Computed values

formula; space group; method; remark; highest zone-center phonon frequency [cm⁻¹]; expt.
zincblende zinc(II) sulfide; F-43m; r²SCAN+D3(BJ)-ATM; without LO-TO splitting; 279; highest zone-centre phonon = 277.5 cm⁻¹ (16 K, Raman scattering)